First-principles data

We ran M06-2X on SnGe₃O₈ (Pmmm, No. 47) and found that its calculated max. energy gap near E_F is 7.630 eV and its calculated E_LUMO − E_HOMO is 7.630 eV.
When Cd₂ZnHg₅S₆Se₂ (P1, No. 1) is calculated with Stillinger-Weber (force field), the bulk modulus K is 64 GPa.
When the (101) surface of BaFe2Se4 (I4/m) (12.9 Å film) is calculated with DFT (PBEsol) (remark: not the ground state; doubtful), the calculated band gap is 0.00 eV.
We ran SevenNet-0 (machine-learned potential) on Ba₄In₄As₃P (Pm, No. 6) and found that its mean atomic volume is 32.9 A^3/atom.
We ran DFT-LDA on a neutral Ga interstitial in ZrGaSe (P4/nmm) (24-atom cell, from the pure elements) (remark: doubtful: it includes the strain energy of another functional's geometry) and found that its energy of formation is 0.24 eV.
We ran DFT (r2SCAN) on a neutral Si vacancy (site 2 of 4) in Ge5Si2 (Cm) (42-atom cell) and found that its calculated max. energy gap near E_F is 0.231 eV and its calculated E_LUMO − E_HOMO is 0.000 eV.
We ran HISS+SOC on a (110) slab of Ba₂CaSeO₆ (Fm3̄m, No. 225) (d_slab = 11.5 Å) and found that its EA is 2.49 eV.
When the (11-20) surface of BaSrPd2P2 (P-3m1) (4.1 Å film) is calculated with WC, the WF is 2.05 eV.
We ran r²SCAN-L on BaIr₂In₅ (Immm, No. 71) and found that its average DOS within approximately ±0.2 eV of the Fermi level is 0.504 states/eV per atom.
We ran DFT (PBEsol) on a (100) slab of KLaNb₂O₆ (I4̄2m, No. 121) (d_slab = 5.6 Å) and found that its surface energy σ is 1.21 J/m2.
Experiment gives Ba2PdO3 (Immm) a volume of 17.39 Å³/atom (diffraction). We ran DFT (r2SCAN) on Ba₂PdO₃ (Immm, No. 71) and found that its mean atomic volume is 17.5 A^3/atom.
We ran rev-vdW-DF2 on the (10-10) surface of TiTa6Nb2 (P-3m1) (8.0 Å film) and found that its calculated band gap is 0.00 eV.
We ran optPBE-vdW on a (010) slab of Cd₅HgO₆ (C2/m, No. 12) (d_slab = 15.0 Å) (remark: doubtful: it includes the strain energy of another functional's geometry) and found that its surface energy σ is 1.36 J/m2.
We ran hybrid DFT (HSE06) on Mo substituting for Nb in KNaLaNbO₅ (P4/nmm, No. 129) (1 out of 4) and found that its calculated max. energy gap near E_F is 2.465 eV, its calculated E_LUMO − E_HOMO is 2.406 eV and its total magnetic moment per cell is 1 μB.
Experiment gives undoped MgTiO3 (geikielite, R-3) a band gap of 3.7 eV. We ran hybrid DFT (HSE06) on W substituting for Ti in LiNbO3-type MgTiO3 (R3c) (1 in 8) and found that its calculated max. energy gap near E_F is 3.482 eV, its calculated E_LUMO − E_HOMO is 1.023 eV, its total magnetic moment per cell is 2 μB and its maximum spin magnetic moment on a single atom is 1.406 μB.
When the (100) surface of RbMgMnCl6 (C2) (9.8 Å film) is calculated with hybrid DFT (HSE06), the average nearest-neighbor distance ⟨d_NN⟩ is 2.409 angstrom, the vertical distance between the film's topmost and bottommost nuclei is 9.438 angstrom and the minimum atomic pair distance r_min is 2.216 angstrom.
When O substituting for N in Sr2RhPtN (P4/mmm) (16.7% O) is calculated with DFT (PBEsol), the average DOS within approximately ±0.4 eV of the Fermi level is 0.366 states/eV per atom.
When a neutral N interstitial defect in Ti₃VC₂ (P6₃/mmc, No. 194) (48 atoms per supercell) is calculated with hybrid DFT (HSE06) (remark: doubtful: the cells may differ in a second way, such as a distortion that only some of them made, so their differences needn't come from the stated change), the average DOS within approximately ±0.4 eV of the Fermi level is 0.413 states/eV per atom.
We ran DFT (r2SCAN) on Ba₂Sr₂Ir₂O₉ (P3̄m1, No. 164) and found that its mean atomic volume is 15.9 A^3/atom.
When CuAgCl₈ (C2, No. 5) is calculated with PBEsol+DMFT, the largest screened d-shell local moment in the paramagnetic phase is 0.007 μB and the max. instantaneous d moment is 0.130 μB.
We ran DFT (r2SCAN) on a (101̄0) slab of Ti₃Co₂Ga₃ (P6̄2m, No. 189) (d_slab = 11.4 Å) and found that its average DOS within approximately ±0.2 eV of the Fermi level is 0.681 states/eV per atom.
We ran EAM (force field) on the (100) surface of PdAg2 (Pnma) (11.5 Å film) and found that its surface energy σ is 1.32 J/m2.
When a (101̄0) slab of BaMo₃Se₃ (P6₃/m, No. 176) (d_slab = 7.7 Å) is calculated with DFT (PBEsol), the average DOS within approximately ±0.2 eV of the Fermi level is 0.357 states/eV per atom.
We ran MS1 on strontium zinc oxide (P3₁21, No. 152) (remark: doubtful: it includes the strain energy of another functional's geometry) and found that its enthalpy of formation is -2.14 eV/atom.
When MgLu₂Ge₂ (P4/mbm, No. 127) is calculated with DFT-LDA, the average DOS within approximately ±0.2 eV of the Fermi level is 0.283 states/eV per atom.
We ran DFT-LDA on Pb substituting for Bi in BiTeSe4 (P-1) (1 in 6) (remark: doubtful: it includes the strain energy of another functional's geometry) and found that its substitution energy is 0.08 eV.
When a (110) slab of BeZnTe₂ (I4̄2d, No. 122) (d_slab = 10.3 Å) is calculated with DFT (r2SCAN), the surface energy σ is 0.37 J/m2.
When SrNiRuGe₂ (F222, No. 22) is calculated with SOGGA, the mean atomic volume is 17.8 A^3/atom.
We ran hybrid DFT (HSE06) on the (11-20) surface of Ca2SnTe3 (P-3m1) (8.9 Å film) and found that its surface energy σ is 0.44 J/m2.
We ran DFT (r2SCAN) on the neutral Pd vacancy (site 4 of 6) in Pd₁₅AgSn₄ (P4/mmm, No. 123) (40 atoms per supercell) and found that its mean radial shift ⟨Δr⟩ of the defect's first neighbours (negative if inward) is -0.040 angstrom and its maximum host-atom displacement Δr_max is 0.071 angstrom.
We ran B3LYP on ZnCdIn2Ga2Se4Te4 (C2) and found that its calculated band gap is 1.98 eV.
We ran optB88-vdW on a (112̄0) slab of Hf₄C₂AsS (P6̄m2, No. 187) (d_slab = 6.7 Å) (remark: doubtful: it includes the strain energy of another functional's geometry) and found that its surface energy σ is 2.51 J/m2.